C4H8N10O8 in P-1, at 2 GPa by r2SCAN+D4 → average volume per atom 8.7 Å^3/atom [experiment: C4H8N10O8 (P-1) at ambient pressure: volume 9.79 Å³/atom (296 K, diffraction)]
Li2YbGdF8 in I-4 by HSE06 (remark: 4f moments left out) → net magnetization 0.58 μB/atom
ordered Si0.25Ge0.75 in No. 156, +3% biaxial strain in (0001), no Poisson relaxation by r²SCAN → average nearest-neighbor distance 2.456 Å, distance from silicon to the closest atom in its first coordination shell 2.418 Å, d_max from Si to its first coordination shell 2.461 Å
TaPt in No. 221 by MS2 → formation enthalpy -0.29 eV per atom
ordered Sn0.5Si2.5N4 in No. 216 by GLLB-SC (remark: doubtful) → harmonic mean of the directional hole effective masses 1.024 m0
MgBeSe2 in No. 122 by MS2 (remark: doubtful: it includes the strain energy of another functional's geometry) → formation enthalpy -1.10 eV per atom
CaCu2Ga in No. 166 by HSE06 → N(E) within ~0.2 eV of EF 0.336 states/eV per atom, average vF 8.797 10⁵ m/s, isotropic shear modulus μ (Hill approximation) 31.41 GPa, polycrystalline Young's modulus (Hill) 79.31 GPa, elastic stiffness coefficient c11 149.5 GPa, elastic stiffness coefficient c12 48.68 GPa
Y3PdCd2 in No. 164 by PBEsol → N(E) within ~0.2 eV of EF 0.621 states/eV per atom
Ru2AgNiAl4 in P4mm by PBEsol → average volume per atom 13.5 Å^3/atom
CeRu2Si2 in No. 139 by LDA+U → N(E) within ~0.2 eV of EF 1.145 states/eV per atom, maximum local spin moment 0.000 Bohr magnetons
Pb2MgSeTe2 in I4/mmm by PBEsol → min. optical phonon freq. at Γ (imag. as negative) -124.4 cm⁻¹
SrZn4Ge3 in No. 123 by HSE06 → formation enthalpy -0.23 eV per atom
Ag2Au6GeSb in C2 by OFR2 (remark: doubtful: it includes the strain energy of another functional's geometry) → formation enthalpy 0.05 eV per atom
Hg4AgAl3 in No. 123 by PBEsol (remark: without LO-TO splitting) → maximum zone-center phonon frequency (no LO-TO splitting) 193 cm⁻¹
MgCu2Ga in I-4m2 by LDA → formation enthalpy -0.06 eV per atom
PuI3, sheet by PBEsol → a 4.145 Å, b-axis lattice constant 9.735 Å, average nearest-neighbor distance 3.115 Å, thickness between the outermost atoms 4.839 Å